compound	symmetry	expt.	functional	modulus of elasticity in shear (isotropic) [GPa]	E (polycrystalline average) [GPa]	effective isotropic Poisson ratio	elastic modulus C11 [GPa]	elastic modulus C12 [GPa]	elastic modulus C13 [GPa]
Re₂C	P6₃/mmc	-	PBE	266	654	0.229	726	222	201
B1 ZrC	-	shear modulus = 173 GPa (face-centred cubic), Young's modulus = 410 GPa (cubic), Poisson's ratio = 0.19 (298 K), C11 = 472 GPa (cubic, single crystal, 298 K), C12 = 98.7 GPa (rock salt, single crystal)	HSE06+D3	195	464	0.193	546	105	105
GaP	-	shear modulus = 56 GPa (polycrystal, 298 K), Young's modulus = 140 GPa, Poisson's ratio = 0.244 (isotropic average of measured elastic constants), C11 = 141.2 GPa (zincblende, single crystal, 300 K, n-type, 1-8e16 cm-3), C12 = 62 GPa	r2SCAN+rVV10	57.8	143	0.235	144	63.0	63.0
bismuthinite (Bi₂S₃)	Pnma	Young's modulus = 41.5 GPa	AM05	14.4	36.7	0.271	26.5	15.8	12.3
PdH	Fm-3m	-	RPBE	33.7	94.3	0.401	179	150	150
pyrite-type PtSb₂	Pa-3	C11 = 260 GPa (pyrite, single crystal, 298 K, ultrasonic pulse-echo), C12 = 68 GPa (pyrite, single crystal, 298 K, ultrasonic pulse-echo)	HSEsol	78.8	198	0.255	278	63.2	63.2
ZnWO4	P2/c	-	PBE0	49.0	133	0.352	237	96.9	122
dreyerite (BiVO₄)	-	-	PBE	35.4	95.7	0.352	173	39.6	81.9
tetragonal CeVO₄	I4₁/amd	-	optB86b-vdW	40.9	110	0.342	210	33.6	74.7
TiFe	Pm-3m	C11 = 310 GPa (B2 (CsCl type), ultrasonic resonance and velocity), C12 = 86 GPa (B2 (CsCl type), ultrasonic resonance and velocity)	revPBE	97.0	248	0.276	372	90.8	90.8
tetragonal BaMoO₄	-	-	revPBE	20.0	52.7	0.316	77.5	37.7	33.4
Ag	Fm-3m	shear modulus = 28 GPa (single crystal), Young's modulus = 75 GPa (293 K), Poisson's ratio = 0.367 (isotropic), C11 = 124 GPa (single crystal, 300 K), C12 = 93.4 GPa (fcc, 298 K)	revTPSS	39.3	107	0.356	151	110	110
GaAs	-	shear modulus = 46.6 GPa, Young's modulus = 117 GPa, Poisson's ratio = 0.24, C11 = 118.1 GPa (zincblende, single crystal, pure), C12 = 53.8 GPa (zinc blende, 300 K)	LDA	45.8	114	0.244	117	53.1	53.1
CoP₃ skutterudite	-	-	revPBE+D3	126	303	0.203	352	79.0	79.0
C49 ZrSi₂	-	Young's modulus = 270 GPa (orthorhombic), Poisson's ratio = 0.22	PBE	95.2	228	0.198	235	76.5	87.5
C15 TaV2	Fd-3m	shear modulus = 47.8 GPa (10 K, resonant ultrasound spectroscopy), Poisson's ratio = 0.375 (300 K, resonant ultrasound spectroscopy); TaV2 (alloy, Im-3m): Young's modulus = 143.8 GPa (295 K, resonant ultrasound spectroscopy)	RPBE	33.0	93.4	0.417	244	159	159